Computed values

trigonal Al4In2P3As3 (P3m1) by revPBE0 -> calculated minimum direct band gap 2.447 eV
triclinic C18H10F3NO6S4 (P-1) by r2SCAN+D3(BJ) -> calculated minimum direct band gap 1.103 eV
MgHg4S5 (P3m1) by DFT-HSE06 -> calculated minimum direct band gap 0.720 eV
trigonal Al2TeO6 (P-31m) by DFT (LDA) -> calculated minimum direct band gap 1.946 eV
orthorhombic AuAsS (Pca2_1), -1.5% biaxial strain parallel to (001) by HSE06+D3 -> calculated minimum direct band gap 1.223 eV, E_strain 3.789 meV/atom, mean biaxial stress (tension positive) -1.857 GPa
rhombohedral Ga2Y2Sc3N7 (R3m), -2.4% biaxial strain parallel to (0001) by DFT-HSE06 -> calculated minimum direct band gap 1.836 eV
ScBiGa2O6 (P-3), on the lattice of YScGa2O6 by DFT-PBEsol -> calculated minimum direct band gap 2.461 eV
fcc Ar (Fm-3m) by rMGGAC -> calculated minimum direct band gap 10.36 eV; vs expt.: band gap = 14.16 eV (solid, 4.2 K, exciton absorption series limit)
orthorhombic C3O2 (Cmce) by rev-vdW-DF2 -> calculated minimum direct band gap 3.599 eV
CaSiN2 (P4/nmm) by DFT-HSE06 -> calculated minimum direct band gap 1.920 eV, optical transition energy (median) 9.766 eV; vs expt.: CaSiN2 (orthorhombic, Pbca): optical gap = 4.16 eV (powder, diffuse reflection spectrum)
orthorhombic ZrHf3N4O2 (Amm2) by rSCAN -> calculated minimum direct band gap 2.580 eV
hexagonal Xe (P6_3/mmc), external pressure of 4.5 GPa by HSE06+D3 -> calculated minimum direct band gap 7.728 eV, hole effective mass (harmonic mean over directions) 0.877 mₑ; vs expt.: Xe (Fm-3m) at ambient pressure: band gap = 9.3 eV (exciton series limit in absorption and reflection)